Simulation summary

- HfGeO4 [I4_1/a]: DD-r2SCANH with spin-orbit coupling theoretical bandgap 7.2 eV
- defect chalcopyrite HgGa2Se4 [I-4]: HSE06 hybrid DFT theoretical bandgap 1.9 eV [measured: band gap 1.95 eV (300 K, unpolarized, optical absorption)]
- TbPdTl [P-62m]: r2SCAN meta-GGA (remark: 4f levels left out) theoretical bandgap 0.0 eV
- MoPt3Si4 [Pnma]: r2SCAN meta-GGA theoretical bandgap 0.0 eV
- PbBe15Se8S8 [Fmm2]: DD-RSH-CAM with spin-orbit coupling theoretical bandgap 2.1 eV
- MgSiTeO6 [P-31c]: HSE06 hybrid DFT theoretical bandgap 5.4 eV
- 1T-Li2MnO2: HSE06 hybrid DFT theoretical bandgap 4.3 eV
- MgCr2 [Fd-3m], non-spin-polarized: r2SCAN meta-GGA theoretical bandgap 0.0 eV
- BiAsSe3 [R3m]: HSE06 hybrid DFT theoretical bandgap 0.8 eV
- V3GaC2 [P6_3/mmc]: r2SCAN meta-GGA theoretical bandgap 0.0 eV
- defect chalcopyrite HgGa2S4: DD-RSH-CAM with spin-orbit coupling theoretical bandgap 3.1 eV [measured: band gap 2.84 eV (defect chalcopyrite, 298 K)]
- Mg3CdSe4 [P-43m]: DD-RSH-CAM with spin-orbit coupling theoretical bandgap 3.7 eV
- wolframite-type GaTaO4 [P2/c]: HSE06 hybrid DFT theoretical bandgap 5.2 eV [measured: band gap 4.61 eV (powder, diffuse reflectance)]
- ZrSbSe [Pnma]: HSE06 hybrid DFT theoretical bandgap 0.0 eV
- ordered ZnSe0.75S0.25 [R3m]: an optimally tuned hybrid with spin-orbit coupling theoretical bandgap 3.0 eV
- Li18Ta18CO36 [P-6m2], non-spin-polarized: r2SCAN meta-GGA theoretical bandgap 0.1 eV